First-principles data

| Formula | Symmetry | Case | Functional | Remark | Highest phonon wavenumber at q = 0 (without LO–TO splitting) [cm-1] | expt. |
|---|---|---|---|---|---|---|
| Sc2RuNi | Fm-3m, no. 225 | - | SOGGA11 | without LO-TO splitting | 256 | - |
| CuInPbTe3Se | P1 | - | PET-OMAD-S (machine-learned potential) | without LO-TO splitting | 199 | - |
| TiCoCuAl | Pmmm, no. 47 | - | PET-OMat-S (machine-learned potential) | without LO-TO splitting | 336 | - |
| MnGe2I6 | C2/m, no. 12 | fixed MgGe2I6 cell | r2SCAN+rVV10 | without LO-TO splitting | 177 | - |
| SrSnTe2 | Cm, no. 8 | - | PET-OMAD-S (machine-learned potential) | without LO-TO splitting | 143 | - |
| Sc3Pt2Zn | P4/mmm, no. 123 | - | DFT (PBEsol) | without LO-TO splitting | 284 | - |
| Nb2Ta3 | C2/m, no. 12 | fixed Nb2Mo3 cell | PET-OMat-S (machine-learned potential) | without LO-TO splitting | 220 | - |
| SrCaCdAsSb | Cmc2_1, no. 36 | -1% uniaxial strain parallel to [100] | HSE06 hybrid DFT | without LO-TO splitting | 216 | - |
| Ni5PdB6 | Cm, no. 8 | - | PET-OMat-S (machine-learned potential) | without LO-TO splitting | 740 | - |
| Zr2Ni2Sn | Cmmm, no. 65 | ε_biax = -0.75% in the (010) plane | r2SCAN meta-GGA | without LO-TO splitting | 255 | - |
| 1T-TaS2 | P-3m1, no. 164 | +3.6% uniaxial strain parallel to [11-20] | rVV10 | without LO-TO splitting | 354 | unstrained TaS2 (2H, P63/mmc): highest zone-centre phonon = 404 cm⁻¹ (single crystal, 300 K, Raman spectroscopy) |
| Pt2Au3 | R-3m, no. 166 | ε_biax = +1% in the (0001) plane | MACE-MPA-0 (machine-learned potential) | without LO-TO splitting | 142 | - |